{"compound": "CaCN2", "space_group": "R-3m", "method": "r2SCAN meta-GGA", "remark": "doubtful: two programs disagree under PBEsol", "direction-averaged lattice contribution to the thermal conductivity at room temperature [W/mK]": 17.00, "lattice contribution to the thermal conductivity normal to the c axis at room temperature [W/mK]": 17.09, "lattice thermal conductivity in the c direction at room temperature [W/mK]": 16.80, "average κL at room temperature (isotopically pure) [W/mK]": 17.26}
{"compound": "L12 TiRh3", "system": "+3% uniaxial strain along [111]", "method": "HSE06 hybrid DFT", "mean density of states in a window of roughly ±0.2 eV centred on EF [states/eV per atom]": 0.610, "mean Fermi velocity ⟨vF⟩ [10⁵ m/s]": 5.496, "elastic strain energy [meV/atom]": 16.37, "σ_uniaxial (tensile > 0) [GPa]": 12.48}
{"compound": "YMn2Ga2C", "space_group": "P4/mmm, tetragonal", "system": "-1% uniaxial strain along [100]", "method": "HSE06 hybrid DFT", "volume per atom [Å^3/atom]": 15}
{"compound": "Ag2CdVTe4", "space_group": "I-42m", "system": "-1% uniaxial strain along [001]", "method": "DFT (PBEsol)", "mean density of states in a window of roughly ±0.2 eV centred on EF [states/eV per atom]": 0.376, "spin polarisation in the vicinity of the Fermi level [%]": 98.85, "highest spin moment of any atom [μ_B]": 1.203, "elastic strain energy [meV/atom]": 0.119, "σ_uniaxial (tensile > 0) [GPa]": -0.173}
{"compound": "Ba3SrZn4O8", "space_group": "Pm, monoclinic", "method": "HSE06 hybrid DFT", "calculated energy band gap [eV]": 3.8}
{"compound": "Ta2WAl", "space_group": "Fm-3m, cubic", "method": "DFT (PBEsol)", "remark": "without LO-TO splitting", "highest phonon wavenumber at q = 0 (without LO–TO splitting) [1/cm]": 307}
{"compound": "VWIrNi", "space_group": "Pmmm, orthorhombic", "method": "HSE06 hybrid DFT", "mean density of states in a window of roughly ±0.2 eV centred on EF [states/eV per atom]": 0.371, "mean Fermi velocity ⟨vF⟩ [10⁵ m/s]": 6.646, "GH [GPa]": 144.3, "polycrystalline Young's modulus (Hill) [GPa]": 373.3, "isotropic Poisson ratio (VRH)": 0.294, "isotropic aggregate VP [km s⁻¹]": 5.677}
{"compound": "CaNi3B", "space_group": "P4mm, tetragonal", "method": "SevenNet-l3i5 (machine-learned potential)", "bulk modulus B0 [GPa]": 146}
{"compound": "Ta2CN", "space_group": "Cmc2_1, orthorhombic", "method": "r2SCAN meta-GGA", "ΔEf [eV atom⁻¹]": -0.8}
{"compound": "InCl2Br", "space_group": "Cm, monoclinic", "method": "HSE06+D3", "calculated energy band gap [eV]": 4.4}
{"compound": "HgMg3Te2Se2", "space_group": "Amm2", "method": "r²SCAN+SOC", "calculated energy band gap [eV]": 1.1}
{"compound": "AgSc3As2Se2", "space_group": "P-4m2, tetragonal", "method": "DFT (PBEsol)", "remark": "without LO-TO splitting", "highest phonon wavenumber at q = 0 (without LO–TO splitting) [1/cm]": 280}
{"compound": "MnCu5", "space_group": "Cmmm, orthorhombic", "method": "r2SCAN meta-GGA", "remark": "without LO-TO splitting", "highest phonon wavenumber at q = 0 (without LO–TO splitting) [1/cm]": 253}
{"compound": "Mg2Y", "space_group": "P6/mmm, hexagonal", "method": "vdW-DF-cx", "volume per atom [Å^3/atom]": 26, "measured": "Mg2Y (P63/mmc): volume 25.47 Å³/atom (diffraction)"}
{"compound": "Ba3GeS5", "space_group": "P-43m, cubic", "method": "r2SCAN meta-GGA", "electron effective mass [m₀]": 0.66}
{"compound": "PtB", "space_group": "P4/nmm, tetragonal", "method": "DFT (PBEsol)", "remark": "doubtful", "room-temperature resistivity [micro-ohm cm]": 15}
{"compound": "Fe2CoZn", "space_group": "P4mm, tetragonal", "method": "HSE06 hybrid DFT", "calculated energy band gap [eV]": 0.0}
{"compound": "Ca2TiO4", "space_group": "I4/mmm", "method": "DFT (PBEsol)", "highest Γ-point phonon frequency of the simulation cell [1/cm]": 881.5}
{"compound": "Mg3Zn2CdCl6", "space_group": "C2/m", "method": "HSE06 hybrid DFT", "ρ [g/cm³]": 2.456, "average nearest-neighbor distance ⟨dNN⟩ [Å]": 2.656, "unit-cell parameter a [Å]": 6.233, "b-axis lattice constant [Å]": 10.92, "cell parameter along the c axis [Å]": 10.69, "β (conventional cell) [degrees]": 100.7}
{"compound": "AlN", "space_group": "P4_2/mnm, tetragonal", "system": "-1.5% uniaxial strain along [110]", "method": "SCAN", "volume per atom [Å^3/atom]": 11, "measured": "unstrained AlN (P63mc): volume 10.43 Å³/atom (diffraction)"}
{"compound": "Hg4S2SeTe", "space_group": "I-42m, tetragonal", "method": "AM05", "remark": "doubtful: it includes the strain energy of another functional's geometry", "ΔEf [eV atom⁻¹]": -0.1}
{"compound": "Ti2SiC", "space_group": "P4/mmm, tetragonal", "system": "+0.5% uniaxial strain along [100]", "method": "r2SCAN meta-GGA", "volume per atom [Å^3/atom]": 13}
{"compound": "Rb2MnCl4", "space_group": "I4/mmm, tetragonal", "method": "LMBJ", "highest spin moment of any atom [μ_B]": 4.459, "measured": "ordered moment 4.4 μB (tetragonal, for Mn, 4.2 K)"}
{"compound": "B2 RuAl", "space_group": "Pm-3m, cubic", "system": "+1.5% shear strain between [001] and [110]", "method": "r2SCAN meta-GGA", "average nearest-neighbor distance ⟨dNN⟩ [Å]": 2.564, "distance from ruthenium to the closest atom in its first coordination shell [Å]": 2.564, "d_max from Ru to its first coordination shell [Å]": 2.601}
{"compound": "CsCl-type CoZr", "method": "HSEsol", "remark": "not the ground state; without LO-TO splitting", "highest phonon wavenumber at q = 0 (without LO–TO splitting) [1/cm]": 200}
{"compound": "Sr3MgIn2", "space_group": "P4/mmm, tetragonal", "method": "rev-vdW-DF2", "remark": "doubtful: it includes the strain energy of another functional's geometry", "ΔEf [eV atom⁻¹]": -0.4}
{"compound": "LaLuTa2O8", "space_group": "C2, monoclinic", "method": "r²SCAN+rVV10", "direction-averaged hole mass mh (harmonic mean) [m₀]": 1.931, "alloy formation enthalpy from the C2/c parent compounds LuTaO4 and LaTaO4 [meV/atom]": 23.52}
{"compound": "Zn3MoO6", "space_group": "R3, rhombohedral", "system": "+1% biaxial strain in the (0001) plane", "method": "DFT (PBEsol)", "lowest zone-center optical phonon frequency (negative if imaginary) [1/cm]": 66.80, "mean electronic dielectric constant ε∞": 6.149, "directionally averaged long-wavelength refractive index": 2.480, "extraordinary minus ordinary refractive index": -0.127}
{"compound": "HgPSeS2", "space_group": "C2/m, monoclinic", "system": "on the lattice of ZnPSeS2", "method": "PET-OMAD-S+D3(BJ) (machine-learned potential)", "lowest zone-center optical phonon frequency (negative if imaginary) [1/cm]": -35.80}
{"compound": "Si7C", "space_group": "Pmm2", "system": "+2.4% uniaxial strain along [010]", "method": "B1WC", "σ_uniaxial (tensile > 0) [GPa]": 4.300}
{"compound": "Ta2Se3", "space_group": "P21/m", "system": "-2.4% biaxial strain in the (100) plane", "method": "mBEEF", "mean density of states in a window of roughly ±0.2 eV centred on EF [states/eV per atom]": 0.355}
{"compound": "In3N2P", "space_group": "P3m1, trigonal", "method": "mBEEF", "mean density of states in a window of roughly ±0.4 eV centred on EF [states/eV per atom]": 0.063}